Formula	Space group	System	Theory	Remark	Result	observed
rhombohedral lanthanum oxyfluoride	R-3m, No. 166	-	PBEsol+D3(BJ)	-	V/N 15.4 Å³ per atom	volume = 15.96 Å³/atom (diffraction)
monoclinic AlGa2In3P6	C2, No. 5	-	HSE06@PBE	-	computed min. direct gap 2.006 eV	-
MgZn2O3	P3m1	Ni substituting for Zn (site 1 of 2), 12.5% Ni	LDA	-	total spin moment per cell 2.042 μ_B; maximum local spin moment 1.475 μ_B	-
tetragonal ordered Sc0.6Ga0.4N	I4/mmm, No. 139	-	PBEsol	-	V/N 10.6 Å³ per atom	-
B4 zinc oxide	-	(10-10) face, 11.2 Å film	PBEsol	-	EA 5.00 eV	electron affinity = 4.6 eV ((10-10) face)
Cd2Al5	I4/mmm	Li substituting for Cd, 1 in 10	PBEsol	-	energy of substitution -0.87 eV	-
HgCdSe2	P3m1	(11-20) surface, 8.8 Å film	PBE+D4	-	EA 4.44 eV	-
tetragonal AlNaSi	P4/nmm, No. 129	under +0.75% of biaxial strain in the (001) plane	PBEsol	-	density of states N(E) averaged over approximately E_F ± 0.4 eV 0.152 states/eV per atom	-
cubic Zn2Pt	Fm-3m, No. 225	neutral B_i center, 24-atom cell, Zn-rich	PET-OMat-S (machine-learned potential)	-	E_form 0.58 eV	-
orthorhombic PtPdSTe	Pmm2, No. 25	-	PET-MAD-S 1.6 (machine-learned potential)	-	E_form -0.35 eV/atom	-
sellaite (magnesium fluoride)	-	neutral V_Mg center, under -1.6% of biaxial strain in the (001) plane, 24-atom cell	PBE	doubtful: the moment doesn't fit the electron count, so bands are partly filled on this k-mesh	total spin moment per cell 1.104 μ_B; maximum local spin moment 0.176 μ_B	-
CdMnSeTe	R3m	-	PBEsol	not the ground state	K_0 47 GPa	-